Computed values

compound & space group & functional & result & experimental value \\
\hline
wolframite-type MgWO4 & P2/c & optB86b-vdW & bulk elastic modulus 142 GPa & bulk modulus 144 GPa (single crystal, high-pressure single-crystal diffraction of Macavei and Schulz) \\
Mn$_{3}$B$_{4}$ & Immm, orthorhombic & r2SCANh & cell volume per atom 8.3 Å^3/atom & volume 8.24 Å³/atom (diffraction) \\
CrCuO$_{2}$ & R$\bar{3}$m, rhombohedral & AM05 & G$_{iso}$ 49.5 GPa; polycrystalline elastic modulus E 134 GPa; isotropic Poisson's ratio 0.354; C11 179 GPa; C12 74.9 GPa; C13 157 GPa & C11 242 GPa (experimental value quoted from Aktas et al.) \\
Ru$_{2}$CeSi$_{2}$ & I4/mmm, tetragonal & BLYP & G$_{iso}$ 65.8 GPa; polycrystalline elastic modulus E 163 GPa; isotropic Poisson's ratio 0.239; C11 206 GPa; C12 103 GPa; C13 50.8 GPa & C11 214.5 GPa (tetragonal ThCr2Si2-type, 300 K, elastic constants reported in earlier work), C12 67 GPa (tetragonal ThCr2Si2-type, 300 K, elastic constants reported in earlier work), C13 80.6 GPa (tetragonal ThCr2Si2-type, 300 K, elastic constants reported in earlier work) \\
fct PtFe & - & r2SCAN+D3 & cell volume per atom 13.7 Å^3/atom & volume 13.70 Å³/atom (diffraction) \\
C14 Cr$_{2}$Ti & P6$_{3}$/mmc, hexagonal & PBE+D3 & cell volume per atom 13.0 Å^3/atom & volume 14.05 Å³/atom (diffraction) \\
cubic Y$_{2}$O$_{3}$ & - & r2SCANh & characteristic Debye temperature Θ 496 K & Debye temperature 465 K (cubic, single crystal) \\
Bi$_{2}$Cs$_{3}$I$_{6}$Cl$_{3}$ & P$\bar{3}$m1, trigonal & AM05 & computed minimum vertical gap between the valence and conduction bands 2.19 eV & band gap 2.07 eV \\